DFT results

When Nd2CuO4 [I4/mmm] (on the lattice of Dy2CuO4) is calculated with r²SCAN, the magnetic moment per atom is 0.82 Bohr magnetons per atom.
When Cu7Sn3 [C2/m] is calculated with GGA-PBEsol, the formation energy from the elements is 0.07 eV atom⁻¹.
We ran B3LYP on monoclinic GaAl<sub>2</sub>InAs<sub>2</sub>P<sub>2</sub> [Cm, monoclinic] and found that its calculated band gap is 2.04 eV.
We ran GGA-PBEsol on tetragonal GaFeCr<sub>2</sub>N [P4/mmm, tetragonal] and found that its bulk elastic modulus is 247 GPa.
When hexagonal Al<sub>2</sub>Ti [P6<sub>4</sub>22, hexagonal] is calculated with rev-vdW-DF2, the DOS within ~0.2 eV of E<sub>F</sub> is 1.256 states/eV per atom.
When rhombohedral Mg<sub>3</sub>Be<sub>2</sub>Se<sub>2</sub>Te<sub>3</sub> [R3m, rhombohedral] (+2% biaxial strain in the (0001) plane, other dimensions held) is calculated with HSE, the calculated band gap is 2.26 eV.
When monoclinic GeOTe [P2<sub>1</sub>/m, monoclinic] is calculated with r2SCAN+rVV10, the reflectance R at λ = 589 nm is 35.74 %, the index of refraction n for 589 nm light is 2.538, the extinction coefficient at 589 nm is 1.812, the index of refraction n for 193 nm light is 1.609 and the extinction coefficient at 193 nm is 1.698.
Measurements on Ba2Si3O8 (P21) find a volume of 15.67 Å³/atom (diffraction). When Ba2Si3O8 [C2/m] is calculated with rigid-ion Morse (force field), the mean atomic volume is 13.9 Å³ per atom.
We ran PET-OMat-S+D3(BJ) (machine-learned potential) on trigonal Nb<sub>6</sub>Ti<sub>7</sub>Li<sub>2</sub>O<sub>30</sub> [P3, trigonal] (-4.5% uniaxial strain along [1-100]) and found that its mean atomic volume is 11.7 Å³ per atom.
We ran r²SCAN on Bi2PbO5 [Cmc21] (on the lattice of Bi2GeO5) and found that its strong-absorption edge at α = 10 × 10⁴ cm⁻¹ is 2.254 eV, its reflectance R at λ = 589 nm is 25.04 %, its index of refraction n for 589 nm light is 2.981, its extinction coefficient at 589 nm is 0.244, its index of refraction n for 193 nm light is 2.514 and its extinction coefficient at 193 nm is 1.424.
We ran GGA-PBEsol on orthorhombic Al<sub>4</sub>AgPt<sub>2</sub>Co [Pmmm, orthorhombic] and found that its formation energy from the elements is -0.61 eV atom⁻¹.
When tetragonal Y<sub>2</sub>SeO<sub>6</sub> [I-42m, tetragonal] (-2% biaxial strain in the (110) plane) is calculated with LDA (remark: doubtful), the hole effective mass m<sub>h</sub>* harmonically averaged over directions is 1.757 mₑ.